Compound  Space group  Case  Theory  Result  experimental value
orthorhombic Na2GeN2  Ibam  -  HSEsol  net magnetization 0.00 μB per atom  -
rock-salt NaCl  Fm-3m  -  HSE06 hybrid DFT  cell volume per atom 22.6 Å³ per atom  volume = 22.43 Å³/atom (298 K, diffraction)
orthorhombic Hg2CdTe3  Cmc21  -  r2SCAN+rVV10  bulk modulus 43 GPa  -
orthorhombic KSbS3  Amm2  -  HSE06 hybrid DFT  calculated smallest direct gap 0.96 eV  -
trigonal Yb2CH2  P-3m1  -  r2SCAN meta-GGA  maximum on-site magnetic moment 0.66 μB; Js 0.00 T; spin polarization ratio at the Fermi energy (absolute value) 0.0 %; energetic preference for ferromagnetism over the lowest-lying alternative ordering -7 meV per magnetic atom  -
rhombohedral RbLuMg3Se5  R3m  -  r2SCAN+rVV10  crystallographic density Dx 4.44 g cm⁻³; energy relative to competing phases 19 meV per atom; energy of cohesion 4.09 eV per atom  -
monoclinic Fe(SO4)F  C2/c  -  r2SCAN+U  maximum on-site magnetic moment 4.04 μB; Js 0.00 T; energetic preference for ferromagnetism over the lowest-lying alternative ordering -56 meV per magnetic atom  ordered moment = 4.32 μB (for Fe, 2 K, neutron powder diffraction)
TaW6Os2Ga  R3m  -  r2SCAN meta-GGA  formation energy per atom -0.11 eV per atom  -
hexagonal LaMgIn  P63/mmc  no spin  r2SCAN meta-GGA  shear modulus μ 25.6 GPa; Young's modulus of elasticity 65.3 GPa  -
monoclinic CuSO4  P21/m  -  r2SCAN meta-GGA  cell volume per atom 11.2 Å³ per atom  CuSO4 (Pnma): volume = 11.36 Å³/atom (diffraction)
K5AuSn4  I-4  -  HSE06 hybrid DFT  calculated smallest direct gap 1.11 eV  -
tetragonal Gd2ReO5  I4/m  -  r2SCAN meta-GGA  maximum on-site magnetic moment 6.86 μB; Js 0.00 T; energetic preference for ferromagnetism over the lowest-lying alternative ordering -2 meV per magnetic atom  -
monoclinic Fe3SiO5  C2/m  -  r2SCAN+U  cell volume per atom 10.5 Å³ per atom  -
monoclinic Mg(HSO4)2·H2O  C2/c  -  r2SCAN+rVV10  formation energy per atom -1.56 eV per atom  -
SrCoTc2O6  R3  -  r2SCAN+U  net magnetization 0.30 μB per atom  -
tetragonal RbLaRu2O7  P4/mmm  -  r2SCAN meta-GGA  maximum on-site magnetic moment 1.20 μB; Js 0.00 T; energetic preference for ferromagnetism over the lowest-lying alternative ordering -53 meV per magnetic atom  -
tetragonal Ag(BF4)F  P4/n  -  DFT (PBE)  net magnetization 0.00 μB per atom  -
Y2As  P-3m1  -  DFT (PBE)  net magnetization 0.00 μB per atom  -
orthorhombic TaOsB  Pmma  -  DFT (PBE)  bulk modulus 313 GPa  -
trigonal K2LiAs3Te3O18  P3  -  r2SCAN+rVV10  crystallographic density Dx 4.29 g cm⁻³; energy relative to competing phases 24 meV per atom; energy of cohesion 4.07 eV per atom  -
Li2PtPb  F-43m  -  r2SCAN meta-GGA  cell volume per atom 16.8 Å³ per atom  -
Gd4C2NF  R3m  -  r2SCAN meta-GGA  formation energy per atom -1.37 eV per atom  -
hexagonal SrPd3Al2  P6/mmm  -  the RPA on formation and cohesion (on PBEsol's orbitals)  RPA energy of formation ΔEf -0.86 eV per atom; RPA atomization energy per atom 3.95 eV per atom  -
hexagonal YSb  P63/mmc  -  r2SCAN+rVV10  formation energy per atom -1.12 eV per atom  YSb (NaCl type, Fm-3m): formation enthalpy = -53 kcal/mol, or -1.15 eV/atom